Calculated properties

According to DFT (r2SCAN), orthorhombic Ca1 Mg4 Zn1 in No. 51 has a calculated band gap of 0.00 eV. According to hybrid DFT (HSE06), monoclinic Ni2 Si4 Zr3 in No. 12 has a calculated band gap of 0.00 eV. According to hybrid DFT (HSE06), monoclinic Cr1 I6 Na1 Rb2 in No. 12 has a calculated band gap of 2.09 eV. At the hybrid DFT (HSE06) level, monoclinic S6 Sr2 U1 Y1 in No. 14 shows a calculated band gap of 2.65 eV. According to DFT (r2SCAN), tetragonal Ga5 Pt1 Rh4 in No. 123 has a calculated band gap of 0.00 eV. According to DFT (r2SCAN), LiZn3F8 in Cm has a calculated band gap of 0.00 eV. According to hybrid DFT (HSE06), TlCoScCl6 in C2 has a calculated band gap of 3.92 eV. According to DFT (r2SCAN), tetragonal Al6 Pt1 Y1 in No. 123 has a calculated band gap of 0.00 eV. Experimentally, SrO (Fm-3m) has a band gap of 5.8 eV. At the hybrid DFT (HSE06) level, NaCl-type SrO shows a calculated band gap of 4.79 eV. At the DFT (r2SCAN) level, hexagonal Am1 Ba6 Cl2 F12 in No. 174 shows a calculated band gap of 1.32 eV. According to hybrid DFT (HSE06), orthorhombic FeCmO3 in No. 62 has a calculated band gap of 3.66 eV. According to hybrid DFT (HSE06), BaCo2(AsO4)2 in P-1 has a calculated band gap of 4.11 eV. At the DFT (r2SCAN) level, orthorhombic Ca1 Gd1 Ni2 Zn1 in No. 44 shows a calculated band gap of 0.00 eV. According to DFT (r2SCAN), monoclinic Ag3 Ba2 Zn2 in No. 12 has a calculated band gap of 0.00 eV. According to hybrid DFT (HSE06), monoclinic O7 S1 Te1 Th1 in No. 14 has a calculated band gap of 5.84 eV. At the hybrid DFT (HSE06) level, rhombohedral Al2 O7 Ra1 Sb2 in No. 155 shows a calculated band gap of 4.51 eV. According to DFT (r2SCAN), Hf2NiAl3 in R-3m has a calculated band gap of 0.00 eV. According to hybrid DFT (HSE06), Ca2MnAs2 in Cmc21 has a calculated band gap of 1.76 eV. At the hybrid DFT (HSE06) level, phenacite-type Li2MoO4 shows a calculated band gap of 5.95 eV. According to hybrid DFT (HSE06), Gd3Lu5O12 in P1 has a calculated band gap of 5.14 eV. Experimentally, Ba2AlSbS5 (Pnma) has a band gap of 2.57 eV (powder, 295 K, diffuse reflectance). According to hybrid DFT (HSE06), Ba2AlSbS5 in Pnma has a calculated band gap of 3.30 eV. At the DFT (r2SCAN) level, orthorhombic Cu1 Sr1 Zn3 in No. 63 shows a calculated band gap of 0.00 eV. At the DFT (r2SCAN) level, orthorhombic Ni2 P3 V1 in No. 26 shows a calculated band gap of 0.00 eV. At the DFT (r2SCAN) level, triclinic N1 Rh1 Zr6 in No. 2 shows a calculated band gap of 0.00 eV. According to DFT (r2SCAN), orthorhombic Cu2 In1 La2 in No. 65 has a calculated band gap of 0.00 eV. According to DFT (r2SCAN), orthorhombic Ca1 Cu1 Gd1 S1 Se2 in No. 63 has a calculated band gap of 1.30 eV. At the hybrid DFT (HSE06) level, monoclinic Cu1 Li2 O4 Rh1 in No. 10 shows a calculated band gap of 0.30 eV. As measured, Zn2PN3 (Cmc21) has a band gap of 3.8 eV (powder, 295 K, diffuse reflectance). According to GW (G0W0 from r2SCAN), Zn2PN3 in Cmc21 has a calculated band gap of 4.42 eV. At the hybrid DFT (HSE06) level, orthorhombic Fe1 N1 O1 Yb1 in No. 29 shows a calculated band gap of 0.13 eV. As measured, Cu2HgSnS4 (I-42m) has a band gap of 0.83 eV (powder, UV/Vis/NIR diffuse reflectance). According to hybrid DFT (HSE06), stannite-type Cu2HgSnS4 has a calculated band gap of 0.69 eV. At the hybrid DFT (HSE06) level, tetragonal Cl4 H2 Rb1 Tl1 in No. 97 shows a calculated band gap of 5.10 eV. According to r2SCAN+rVV10, monoclinic Cl1 Hg1 Po1 in No. 12 has a calculated band gap of 0.30 eV.